* magnesium zinc oxide MgZnO2 in P3m1, -1.5% biaxial strain in the (0001) plane: DFT-r2SCAN (remark: doubtful: it includes the strain energy of another functional's geometry) energy relative to the unstrained cell -2.253 meV/atom
* nickel niobium germanide Ni4NbGe3 in Pm: PET-OMat-S (machine-learned potential) bulk modulus 142 GPa
* Sn2SSe in R-3m: DFT (LDA) elastic constant C44 55.13 GPa, Poisson's ratio (Hill average) 0.262, longitudinal speed of sound in a polycrystal 4.259 km/s, transverse speed of sound in a polycrystal 2.418 km/s, elastic Debye temperature 276.1 K
* Mg2TiGeO6 in R3, +1.6% biaxial strain in the (0001) plane, other dimensions held: DFT-PBE calculated band gap 3.0 eV
* CsCl-type cobalt monosilicide in Pm-3m: DFT-r2SCAN density of states within about 0.2 eV of the Fermi level 0.344 states/eV per atom, mean Fermi velocity 3.397 10⁵ m/s, spin polarisation near the Fermi level -46.35 %, shear modulus (Hill average) 86.24 GPa, Young's modulus (Hill average) 228.7 GPa, elastic constant C11 312.0 GPa
* A-gadolinium sesquioxide, +0.8% uniaxial strain along [0001]: rigid-ion Morse (force field) volume 15 Å³/atom; vs experimental value: unstrained Gd2O3 (Ia-3): volume = 15.70 Å³/atom (diffraction)
* RuCuAl in I4mm: DFT-PBE volume 13 Å³/atom
* calcium lead fluoride Ca3PbF8 in Pm-3m: BLYP formation energy -3.6 eV/atom
* Si3CGe2 in Imm2: DFT-PBEsol calculated band gap 0.0 eV
* fluorite calcium difluoride: DFT-PBEsol calculated smallest direct gap 7.466 eV; vs experimental value: smallest direct gap = 12.1 eV (far-UV reflectance)
* intermetallic Fe3Co3PtNi5 in Pm, +1.2% uniaxial strain along [001]: DFT-PBEsol lattice constant a 5.022 Å, lattice constant b 3.489 Å, lattice constant c 7.986 Å, density 10.41 g/cm³, mean distance to the nearest neighbour 2.441 Å, shortest distance from Co to its first shell of neighbours 2.393 Å
* bismuth(III) fluoride (BiF3) in Fm-3m, started as Fm-3m: DFT (LDA) volume 11 Å³/atom; vs experimental value: volume = 12.09 Å³/atom (295 K, diffraction)
* TiMoS2Te2 in P-6m2, +1% biaxial strain in the (0001) plane: rev-vdW-DF2 lattice constant a 3.341 Å, lattice constant c 13.49 Å, density 5.898 g/cm³, mean distance to the nearest neighbour 2.610 Å, shortest distance from Te to its first shell of neighbours 2.768 Å, longest distance from Te to its first shell of neighbours 2.768 Å
* Ba2CoWO6 in Fm-3m: DFT-PBEsol density of states within about 0.2 eV of the Fermi level 0.469 states/eV per atom, spin polarisation near the Fermi level -99.97 %, largest spin moment on one atom 2.588 μB; vs experimental value: ordered moment = 2 μB (cubic double perovskite, rock-salt ordered, powder, for Co, 2 K, neutron diffraction)
* chromium ruthenium phosphide Cr3Ru3P2 in Pm, on the lattice of Mo3Ru3P2: DFT-PBEsol (remark: doubtful) density of states within about 0.2 eV of the Fermi level 0.984 states/eV per atom, spin polarisation near the Fermi level 0.97 %, largest spin moment on one atom 1.957 μB
* intermetallic CaZrFe4 in F-43m: DFT-PBEsol lattice constant a 7.003 Å, density 6.859 g/cm³, mean distance to the nearest neighbour 2.613 Å